At the r2SCAN+rVV10 level, C23H14O3 in P-1, triclinic shows a conduction-band effective mass at 18° to the b direction of 13 m0, an electron m* at 17° relative to [1−11] of 29 m0 and a m_n* at 24° to the bc-plane normal of 30 m0.

According to r2SCAN, Sc4NiGe8 in Pmm2 has a Sc 3d partial density of states at the Fermi level per eV per Sc atom of 0.39, a Ni 3d partial density of states at the Fermi level per eV per Ni atom of 0.29, a Ge 4s partial density of states at the Fermi level per eV per Ge atom of 0.024 and a Ge 4p partial density of states at the Fermi level per eV per Ge atom of 0.18.

According to r2SCAN, Sr11Ge4N6 in P4/nbm has a nearest-neighbour bond length d(Ge–N) of 1.84 Å, a nearest-neighbour bond length d(Sr–N) of 2.43 Å and a nearest-neighbour bond length d(Sr–Ge) of 3.20 Å.

At the r2SCAN+rVV10 level, C12H11CuIN3O in P-1, triclinic shows an elastic constant C11 of 14.8 GPa, an elastic constant C12 of 12.4 GPa, an elastic constant C13 of 9.5 GPa, an elastic constant C22 of 29.6 GPa, an elastic constant C23 of 12.5 GPa and an elastic constant C33 of 16.6 GPa.

According to r2SCAN+rVV10, Ba2GeAs2 in P21/c has a m_e* at 2° from c of 0.30 m0, an effective electron mass in the b direction of 0.74 m0 and a m_n* at 2° to the bc-plane normal of 3.6 m0.

At the r2SCAN level, La2Ni5Cu12 in R-3m, rhombohedral shows an average Bader volume of La of 19.9 Å^3, an average Bader volume of Ni of 12.1 Å^3 and an average Bader volume of Cu of 13.1 Å^3.

At the r2SCAN level, Y2Rh2Cu in Immm, orthorhombic shows a volume of 19.3 Å³ per atom.

According to r2SCAN, L12 HfPt3 in Pm-3m, cubic has a volume of 16.1 Å³ per atom. In the lab, HfPt3 (P63/mmc) shows a volume of 15.83 Å³/atom (diffraction).